Calculated properties

When Mg3CdO4 (space group Pm-3m) (-2% biaxial strain in the (001) plane) is calculated with DFT (PBEsol), the static permittivity is 21.1.
In experiments on CuAlO2 (P63/mmc), the volume is 9.99 Å³/atom (diffraction). We ran DFT (PBE) on 2H-cuprous aluminate and found that its volume is 10.3 Å³/atom.